Calculated properties

HSE06 run on CdSn5O6, 2D sheet (remark: doubtful: this k-mesh is coarse for a metal) finished: ionization potential = 5.31 eV
PBEsol run on rhombohedral Ta7Pt6 [#166] finished: energy of formation = -0.51 eV per atom
rVV10 run on rhombohedral C4F6 [#166], at 6 GPa (remark: doubtful) finished: mean electron mass = 2.91 electron masses
LDA run on monoclinic Ca2CoAu3 [#12] finished: net moment = 0.00 μB per atom
PBEsol run on tetragonal HfV3 [#129] finished: lattice constant a = 3.030 Å, lattice constant c = 13.09 Å, density = 9.158 g/cm³, mean distance to the nearest neighbour = 2.624 Å
PBEsol run on trigonal Nb3TiC2Ge2 [#156] (remark: without LO-TO splitting) finished: top optical phonon = 650 cm⁻¹
DSH run on rhombohedral CO2 (carbon dioxide) [#167], at 1 GPa finished: theoretical smallest direct gap = 12.17 eV
N12 run on trigonal PtTl2F6 [#164] finished: median energy of the optical transitions = 6.581 eV
PBEsol run on monoclinic La2PdPtGa2N2 [#11] finished: density of states within about 0.4 eV of the Fermi level = 0.344 states/eV per atom
PET-OMAD-S (machine-learned potential) run on Hf5P4 [I4/m] finished: volume = 20.4 Å³ per atom
PET-OMat-S (machine-learned potential) run on triclinic CsGeS3 [#2] finished: shear modulus (Hill average) = 8.79 GPa, Young's modulus (Hill average) = 22.56 GPa, Poisson's ratio (Hill average) = 0.284, longitudinal speed of sound in a polycrystal = 3.005 km/s, transverse speed of sound in a polycrystal = 1.650 km/s, elastic Debye temperature = 174.2 K
PBEsol run on BaSrSc4O8 [F-43m] finished: volume = 14.4 Å³ per atom
PBEsol run on tetragonal TiMn2Fe5 [#139], at 2.5 GPa (remark: doubtful) finished: change in volume = -1.336 %
HSE06 run on monoclinic Ba2Sc2O5 [#12] finished: theoretical smallest direct gap = 5.421 eV, median energy of the optical transitions = 9.738 eV
rev-vdW-DF2 run on rhombohedral SrIn2O4 (strontium indate) [#166], on the lattice of SrBi2O4 (remark: doubtful: a control may not isolate what it is meant to, or may not be quite as described) finished: elastic constant C44 = 28.92 GPa
PBEsol run on hexagonal CaCo3CuB [#191], -1.5% biaxial strain in the (0001) plane finished: lattice constant a = 4.917 Å, lattice constant c = 6.889 Å, density = 6.704 g/cm³, mean distance to the nearest neighbour = 2.224 Å, shortest distance from Ca to its first shell of neighbours = 2.839 Å, longest distance from Ca to its first shell of neighbours = 3.444 Å
RPA@PBEsol run on cubic Nb3Cr5 [#229] (remark: doubtful: it includes the strain energy of another functional's geometry) finished: energy of formation = 0.09 eV per atom
N12 run on cubic FeSi (iron monosilicide) [#221], -0.5% uniaxial strain along [001] (remark: doubtful) finished: mean Fermi velocity = 1.816 10⁵ m/s
MS-B86bl run on PtNi7 [P-6m2], +1.5% uniaxial strain along [11-20] finished: net moment = 0.66 μB per atom
PBEsol run on tetragonal UCuBi2 [#129] (remark: not the ground state) finished: bulk modulus = 81 GPa
DSH run on monoclinic Au2N2C2SO [#6], on the lattice of Ag2N2C2SO finished: theoretical band gap = 3.71 eV
PET-OMAD-S (machine-learned potential) run on monoclinic C14H14I6Sn [#9], at 3 GPa finished: volume = 13.3 Å³ per atom [measured: C14H14I6Sn (Cc) at ambient pressure: volume 16.88 Å³/atom (300 K, diffraction)]
G0W0+BSE run on monoclinic AlGa3S4I4 [#8] finished: binding energy of the lowest direct exciton = 0.530 eV, refractive index at 589 nm with excitons = 2.226
PBEsol run on hexagonal CsGdTe2 [#194] finished: energy of formation = -1.40 eV per atom
r2SCAN run on tetragonal Sc4PtAuAg6 [#107] finished: elastic constant C33 = 178.6 GPa, elastic constant C44 = 50.82 GPa, Poisson's ratio (Hill average) = 0.330, longitudinal speed of sound in a polycrystal = 4.199 km/s, transverse speed of sound in a polycrystal = 2.113 km/s, elastic Debye temperature = 267.7 K
PBEsol run on tetragonal NaCa2AlSe4 [#121] finished: volume = 28.5 Å³ per atom
MS-PBEl run on C2N2S3 [Pnma] finished: mean electron mass = 0.87 electron masses
mTASK run on monoclinic KCN (potassium cyanide) [#9] finished: theoretical band gap = 7.80 eV
PBEsol run on hexagonal CaLaGdCu6 [#191] finished: volume = 18.8 Å³ per atom
TASK run on InGaTeS [R3m], Cm order with 100% unlike pairs finished: mean electron mass = 0.24 electron masses
r²SCAN+D3(BJ)-ATM run on monoclinic Ta2MoWSi2C6 [#8], -1.2% biaxial strain in the (001) plane finished: volume = 12.1 Å³ per atom
r²SCAN+rVV10 run on rhombohedral Ge2MnTe4 [#166], +0.5% biaxial strain in the (0001) plane finished: theoretical band gap = 0.00 eV